DFT results

formula & symmetry & system & functional & remark & result & experiment \\
\hline
zinc cadmium sulfide Zn3CdS4 & Amm2 & - & SevenNet-l3i5 (machine-learned potential) & - & lowest optical-branch frequency at the BZ center (negative for an imaginary mode) 31.71 cm⁻¹ & - \\
orthorhombic perovskite InLaO3 & - & uniaxially strained by -1.5% along [100] & r²SCAN0 & - & theoretical direct gap E_g,dir 5.652 eV; E_strained − E_unstrained 1.669 meV atom⁻¹; longitudinal stress in uniaxial tension (+) or compression (−) -2.568 GPa & - \\
strontium manganese cobalt arsenide SrMnCoAs2 & F222 & - & LDA & doubtful: it includes the strain energy of another functional's geometry & formation energy from the elements -0.65 eV per atom & - \\
Ni2Ag3 intermetallic & R-3m & - & HSE12s & doubtful & volume 16.0 Å³/atom & - \\
rubidium zinc phosphide RbZnP & P-6m2 & - & PET-OMat-S (machine-learned potential) & - & K_0 35 GPa & - \\
zirconium nickel nitride Zr3NiN & Cmcm & - & HSE06 & - & volume 16.0 Å³/atom & - \\
AuSn intermetallic & Cmcm & - & r2SCAN & - & formation energy from the elements -0.08 eV per atom & AuSn (Δ, P63/mmc): formation enthalpy = -30.45 kJ/mol (273 K) \\
potassium cerium iron oxide KCe2FeO6 & R-3 & - & TPSSh & doubtful: the run may have ended in a false, metastable or unconverged electronic or spin state & net magnetization 0.10 μB per atom & - \\
GdVO4 & I41/a & - & PBEsol+SOC & - & net magnetization 1.16 μB per atom & - \\
hafnium telluride HfTe2 & P63mc & -2% equibiaxial strain in (0001) & rev-vdW-DF2 & - & theoretical band gap 0.00 eV & - \\
NbPt2 intermetallic & I4/mmm & - & vdW-DF & - & lowest optical-branch frequency at the BZ center (negative for an imaginary mode) 102.0 cm⁻¹ & - \\
Li2TiCl6 & R-3 & on the lattice of Li2HfCl6 & HSE06+D3 & - & lowest optical-branch frequency at the BZ center (negative for an imaginary mode) 87.83 cm⁻¹ & - \\
Mo3Cu & Immm & - & MACE-MPA-0 (machine-learned potential) & without LO-TO splitting & highest-frequency Γ mode without LO–TO splitting 192 cm⁻¹ & - \\
AlAsGa2Sb2 & I-4m2 & - & LDA & - & N(E) within ~0.2 eV of E_F 0.365 states/eV per atom & - \\
Cu3Ga2 & C2/m & - & r2SCAN & - & formation energy from the elements -0.05 eV per atom & - \\
strontium calcium lead sulfide Sr2CaPbS4 & P2/m & - & PBEsol & - & harmonic mean of the directional hole effective masses 0.579 m_e; G_H 33.96 GPa; E_Hill 84.96 GPa; Poisson's ratio (Hill) 0.251; aggregate compressional wave velocity V_P 4.765 km/s & - \\
iron aluminum silicide Fe2AlSi & P4/mmm & - & HSE06 & - & theoretical band gap 0.00 eV & - \\
ScGa5N6 & Cm & - & r2SCAN & - & average ε_∞ 5.735; static refractive index n(0) averaged over directions 2.395 & - \\
Al3As5B2 & R3m & -1.2% equibiaxial strain in (10-10) & PBEsol & - & volume 18.7 Å³/atom & - \\
AgZr6Al intermetallic & P4/mmm & - & EAM (force field) & - & volume 22.1 Å³/atom & - \\
CaPtGe & Imm2 & - & optB88-vdW & - & N(E) within ~0.2 eV of E_F 0.371 states/eV per atom & - \\
BaSrCaB2O6 & Cm & - & r2SCAN & - & average distance from Ba to its 13 nearest neighbors 2.924 Å; average distance from Sr to its 13 nearest neighbors 2.878 Å & - \\
Ni3InSn2 intermetallic & P6/mmm & (0001) biaxial strain, ε_∥ = +3%, ε_⊥ = 0 & r2SCAN & - & N(E) within ~0.2 eV of E_F 0.375 states/eV per atom; E_strained − E_unstrained 25.57 meV atom⁻¹; mean in-plane stress σ_∥ (positive = tensile) 7.336 GPa & - \\
zinc-blende HgS & - & - & rev-vdW-DF2 & - & volume 26.4 Å³/atom & volume = 25.05 Å³/atom (diffraction) \\
Be3PbS3Se & P3m1 & - & BLYP+U & doubtful: the gap is so narrow that the bands may be inverted & electron effective mass m* 0.97 m_e & - \\
ZrNbV4 intermetallic & F-43m & uniaxially strained by +0.5% along [111] & PBEsol & without LO-TO splitting & highest-frequency Γ mode without LO–TO splitting 310 cm⁻¹ & - \\
mercury tin selenide HgSnSe & Cmme & - & r²SCAN+rVV10 & - & unit cell dimension a 5.912 Å; cell parameter along the b axis 6.007 Å; cell parameter along the c axis 8.952 Å; D_calc 8.322 g/cm³; average nearest-neighbor distance 2.827 Å; d_min(Hg–first shell) 2.956 Å & - \\
PdAg3 intermetallic & Pm-3m & - & WC & - & volume 16.2 Å³/atom & - \\
AgCu2Zn4 intermetallic & I4/mmm & at the lattice parameters of MgCu2Zn4 & WC & - & theoretical band gap 0.00 eV & - \\
Li5Ni intermetallic & P-62m & - & PBEsol & - & formation energy from the elements 0.10 eV per atom & - \\
ScIrRhGa intermetallic & I-4m2 & - & r²SCAN+SOC & - & volume 14.9 Å³/atom & - \\
Eu2Ag6AlGa3 intermetallic & P-6m2 & - & PET-OMat-S (machine-learned potential) & - & G_H 26.91 GPa; E_Hill 70.71 GPa; second-order elastic constant C11 94.74 GPa; second-order elastic constant C12 47.91 GPa; second-order elastic constant C13 42.49 GPa; second-order elastic constant C33 116.0 GPa & - \\